Crystal  Space group  Case  Functional  Heat of formation [eV atom⁻¹]  measured
YbAu₂In  Fm3̄m, #225  -  r2SCAN+rVV10  -0.72  -
Zn₃BeTe₄  P4̄3m, #215  -  r²SCAN  -0.53  -
SmScO₃  Pnma, #62  -  r²SCAN  -3.83  -
Sc7Si2Te2  Imm2  -  r²SCAN  -0.87  -
Pt₃In₂Sb  Cmcm, #63  -  r2SCAN+rVV10  -0.59  -
Cu2BeGeS4  I-42m  -  r2SCAN+rVV10  -0.60  -
Bi₂₄ZrSb₇S₄₈  P1, #1  -  r2SCAN+rVV10  -0.43  -
Ba2Ta2O7  Imma  -  r²SCAN  -3.25  -
Sr₂MgBi₂  Cmc2₁, #36  -  r2SCAN+rVV10  -0.97  -
PdAg2Au2  P-1  -  r²SCAN  -0.10  -
Mg4Nb2O9  P-3c1  -  r2SCAN+rVV10  -3.05  formation enthalpy = -4424 kJ/mol (powder, DSC heat of reaction of MgO with Nb2O5)
olivine FePO4  Pnma  -  r2SCAN+U  -2.19  formation enthalpy = -299.6 kcal/mol (heterosite)
Co₄Al₃Ge  R3̄m, #166  -  r²SCAN  -0.41  -
CrCoAs  P6̄2m, #189  -  r²SCAN  -0.22  -
YZr₂Ga  Cmcm, #63  -  r²SCAN  -0.36  -
AlSiPo  R3̄m, #166  -  r²SCAN  -0.14  -
NdTaO4  P2/c  -  r²SCAN  -3.51  -
Zr₄CuO₂  Cmcm, #63  -  r²SCAN  -1.70  -
CaMg₁₅C₈  F4̄3m, #216  -  r2SCANh  0.19  -
CrTi₂O₅  Cmcm, #63  -  r2SCAN+U  -2.90  -
Nb₂GeC MAX phase  -  spin polarization neglected  r²SCAN  -0.60  -
Mn₂RhTe₆  C2/m, #12  -  r2SCAN+rVV10  -0.41  -
Gd₇YNb₈O₃₂  C2, #5  -  r²SCAN  -3.42  -
HfTaC  I4̄m2, #119  spin polarization neglected  r²SCAN  -0.61  -